Calculated properties

[PBEsol+DMFT] B2 VRu (Pm-3m): largest lasting moment of a d shell in the paramagnet = 0.445 μB, largest instantaneous moment of a d shell = 1.887 μB
[LDA] UPtAl (P-62m): calculated band gap = 0.00 eV [measured: band gap 0 eV (a metal, no gap)]
[GAM] Ru3P2 (P-3m1), neutral Ru-on-P antisite, 30-atom cell: density of states within about 0.4 eV of the Fermi level = 0.621 states/eV per atom
[PBEsol] TiCr2 (Fd-3m), Sn at the Ti position, 1 in 8: substitution energy = 0.54 eV
[rVV10] 1T-HfTe2, I at the Te position, 1 in 18: substitution energy = -0.50 eV
[MACE-MPA-0 (machine-learned potential)] InGaAs2 (P4/mmm): volume = 21.4 Å³/atom
[LDA] Li4SrAs2 (R-3m), (11-20) facet, 8.7 Å film: ionization potential = 3.89 eV
[PBEsol] Ba3Bi4O12 (Im-3), neutral Bi vacancy, 38-atom cell, from the pure elements: formation energy = 6.80 eV
[PBEsol] VGe2 (P6222), (11-20) facet, 8.7 Å film (remark: doubtful): density of states within about 0.2 eV of the Fermi level = 0.501 states/eV per atom
[HSE03] Sr2Nb2O7 (C2/m), (110) facet, 5.6 Å film: calculated smallest direct gap = 5.196 eV [measured: bulk Sr2Nb2O7 (layered perovskite, Cmc21): band gap 3.9 eV]
[SCAN+rVV10] Cd5HgS4Te2 (P1), Se substituting for S (site 3 of 4), 1 in 16 (remark: doubtful: it includes the strain energy of another functional's geometry): substitution energy = 0.19 eV
[TM] Al4Zr2C5 (R-3m), N at the C position (next to 5 Al), 1 in 15: density of states within about 0.4 eV of the Fermi level = 0.108 states/eV per atom
[LDA] Sc6Al2O (Fm-3m): density of states within about 0.4 eV of the Fermi level = 0.960 states/eV per atom
[vdW-DF-cx] Ta6CrRu (I4/mmm): calculated band gap = 0.00 eV
[PBEsol] Ag2HPO4 (P3112), Pt substituting for Ag (5-fold site), 1 in 6 (remark: doubtful: the moment doesn't fit the electron count, so bands are partly filled on this k-mesh): calculated widest gap near the Fermi level = 1.208 eV, calculated gap between filled and empty levels = 0.000 eV
[HSE12s] Hg2NbF6 (P-31m), neutral Hg vacancy, 27-atom cell: density of states within about 0.4 eV of the Fermi level = 0.060 states/eV per atom
[r²SCAN] Cd6HgSe3Te4 (Imm2): lattice constant a = 4.525 Å, lattice constant b = 4.526 Å, lattice constant c = 44.37 Å
[PBEsol] Zr3Mn2Au (P4/mmm), (110) facet, 6.7 Å film: mean distance to the nearest neighbour = 2.697 Å, distance between the film's outermost nuclei = 4.687 Å, shortest distance between two atoms = 2.575 Å
[MACE-MPA-0 (machine-learned potential)] Tl2AlF5 (Cmcm), Zn at the Tl position, 1 in 8 (remark: doubtful): substitution energy = 1.90 eV
[rVV10] In3Ga3STe5 (Cm): bulk modulus = 23 GPa
[r²SCAN] ScZr4Cu (P4/mmm), (110) facet, 6.7 Å film: mean distance to the nearest neighbour = 2.906 Å, distance between the film's outermost nuclei = 4.470 Å, shortest distance between two atoms = 2.752 Å
[PBEsol] Ba2AuN2 (C2/c), (010) facet, 6.4 Å film: work function = 2.15 eV
[PBEsol] kesterite Cu2ZnGeS4 (I-4), Sc at the Zn position, 1 in 5 (remark: doubtful: the moment doesn't fit the electron count, so bands are partly filled on this k-mesh): net spin moment of the cell = 0.630 μB, largest spin moment on one atom = 0.136 μB
[mBEEF] HfFeCoGa (F-43m), Ir at the Co position, 1 in 8: density of states within about 0.4 eV of the Fermi level = 0.202 states/eV per atom